According to r2SCAN, Cu2MgSiSe4 (Pmn21) has a r2SCAN-BTE κ_l ∥ a at 300 K of 3.74 W/m-K, a lattice thermal cond. κ_latt ∥ b (T = 300 K, r2SCAN, Boltzmann eq.) of 3.10 W/m-K, a c-axis lattice thermal conductivity at 300 K from the Boltzmann transport equation with r2SCAN of 3.69 W/m-K, a Λ_50 at 300 K (phonon BTE, r2SCAN) of 133.4 nm, an isotopically pure average lattice thermal conductivity at 300 K (r2SCAN, BTE) of 3.56 W/m-K and a 4ph scattering rate Γ_4ph normalised by the total rate for heat-carrying modes at 300 K (BTE with r2SCAN force constants) of 14.0 %. According to HSE06, Lu₃Ga₅O₁₂ garnet has a calculated minimum vertical gap between the valence and conduction bands of 5.21 eV. In the lab, it shows an optical gap of 5.53 eV (295 K, absorption onset). According to r2SCAN+U, Na3V3O8 (P-3) has a magnetization M of 0.00 μB per atom. According to r2SCAN, the cobalt vanadium oxide Co₃V₂O₈ (Cmce, no. 64) has a magnetization M of 0.00 μB per atom. According to r2SCAN+rVV10, Pm4HgS2 (Cmcm) has a spectral width of the hyperbolic region of 0.00 eV, a chroma C* of 7, a lightness index L* of 73, an a* of 0.00, a b* of 7 and a lowest of the three principal plasma energies of 1.54 eV. According to r2SCAN+U+rVV10, the potassium copper oxide KCuO (I4/mmm, no. 139) has a ρ of 3.43 g/cm^3 and an energy above the convex hull of competing phases of -58 meV atom⁻¹. Measurements on KCuO (KAgO type, I-4m2) find a density of 3.27 g/cm³ (directly measured density). At the AMSET without the carriers' screening of phonons (r2SCAN's bands fitted to HSE06's, with spin-orbit coupling) level, the zirconium tin oxide ZrSnO₃ (R3̄, no. 148) shows an AMSET-calculated hole mobility μ_h at 900 K of 7 cm2/V·s, a p-type PF_max (AMSET, 900 K) of 2.4 μW/(cm K²), a p-type Seebeck coefficient S (10¹⁹ cm⁻³, 900 K, AMSET) of 335 μV/K, a maximum p-type thermoelectric figure of merit at 900 K (assumed κ_L) of 0.18, a hole mobility μ_h at 900 K along the second-highest-mobility axis (AMSET) of 8 cm2/V·s and an intrinsic hole–polar-phonon scattering rate at 900 K of 395.2 per ps. According to r2SCAN, the (103) face of RhCu₂Ga₇ intermetallic (P4/mnc, no. 128) has a WF of 4.49 eV. At the r2SCAN+rVV10 level, the Sb₂Se₂S(100) surface (Pnma, no. 62) shows a VBM depth below vacuum of 5.32 eV. According to HSE06, Mg5SeS4 (R-3m) has a calculated minimum vertical gap between the valence and conduction bands of 3.90 eV, a ρ of 3.02 g/cm^3 and an energy above the convex hull of competing phases of 12 meV atom⁻¹. At the r2SCAN level, the (011̄) face of nickel palladium silicide Ni₇PdSi₈ (P1̄, no. 2) (without spin polarization) shows a surface energy σ of 1.79 J/m^2. At the r2SCANh level, Zn₂ScSbO₆ (R3, no. 146) shows a high-frequency dielectric constant of 4.01, a lowest optical phonon frequency at Γ of 129 cm^-1 and a highest zone-centre vibrational frequency including the LO shift of 715 cm^-1. According to r2SCAN with independent particles and HSE06's gap, at 589 nm, Sr3Sc2Ge3O12 (Ia-3d) has a birefringence Δn at 589 nm for a photon energy below the direct gap of 0.000 and a refractive index n at 589 nm (below the direct band gap) of 1.84. At the r2SCAN level, the (312̄) face of Co₇Al₃ intermetallic (C2/m, no. 12) shows a surface energy σ of 2.24 J/m^2. At the r2SCAN level, PdSeO₄ (C2/c, no. 15) shows a r2SCAN-BTE κ_l ∥ a at 300 K of 6.48 W/m-K, a lattice thermal cond. κ_latt ∥ b (T = 300 K, r2SCAN, Boltzmann eq.) of 1.99 W/m-K, a c-axis lattice thermal conductivity at 300 K from the Boltzmann transport equation with r2SCAN of 6.67 W/m-K, a Λ_50 at 300 K (phonon BTE, r2SCAN) of 23.7 nm, an isotopically pure average lattice thermal conductivity at 300 K (r2SCAN, BTE) of 4.99 W/m-K and a 4ph scattering rate Γ_4ph normalised by the total rate for heat-carrying modes at 300 K (BTE with r2SCAN force constants) of 32.7 %. According to HSE06+D3, SiTeS (P2₁/c, no. 14) has an atomic volume of 27.1 A^3/atom. At the r2SCAN+rVV10 level, D019 Fe₃Sn shows a formation energy from the elements of 0.05 eV/atom. According to r2SCAN, TbCuAsH (P4/nmm, no. 129) (remark: 4f moments left out) has a magnetization M of 0.00 μB per atom. At the r2SCAN level, the (211) face of strontium manganese ruthenium oxide Sr₂MnRuO₆ (I4/m, no. 87) shows a surface energy σ of 1.31 J/m^2. According to r2SCAN+rVV10, with independent particles, the bismuth tin telluride BiSn₄Te₃ (I4/mmm, no. 139) has an Im(ñ) of the film at 193 nm of 1.86, a film RI at 193 nm of 1.51 and a thickness giving an optical density (OD) of 3 at a wavelength of 193 nm of 59 nm. At the r2SCAN+U level, MnZrO3 (R3c) (remark: without scattering by spins) shows a κ_ph,a (300 K, r2SCAN+U BTE) of 6.93 W/m-K, a b-axis lattice thermal conductivity κ_l at T = 300 K from Boltzmann transport theory at the r²SCAN+U level of 6.93 W/m-K, a lattice thermal conductivity along the c axis at 300 K (BTE, r2SCAN+U) of 7.65 W/m-K, a r2SCAN+U Boltzmann-transport lattice thermal conductivity κ_l along the highest-κ direction at 300 K of 7.65 W/m-K and an average lattice thermal conductivity of the isotopically pure crystal at 300 K (BTE, r2SCAN+U) of 7.19 W/m-K. According to r2SCAN+rVV10, CaCuSeF (P4/nmm, no. 129) has a maximum M_2 (longitudinal acoustic mode) of 3.74 10⁻¹⁵ s³/kg, a largest Brillouin scattering figure of merit n⁷p²/ρv of 115.8 10⁻⁹ m² s/kg, a mean refractive index change per unit pressure of 1.39 10⁻³ per GPa and a maximum stress-optic coefficient of 13.3 per TPa. According to the Boltzmann equation for a metal (r2SCAN, scaled by Ziman's formula, with PBEsol's spin-orbit correction), Ta₄GeC₂ (Cmcm, no. 63) has an electrical resistivity due to phonon scattering at 77 K in the Ziman approximation, using r2SCAN with any correction for spin-orbit interaction of 11.35 μΩ cm. According to r2SCAN+rVV10, the 3R-CaGe₂(101̄4) surface (R3̄m, no. 166) has a surface energy σ of 0.97 J/m^2.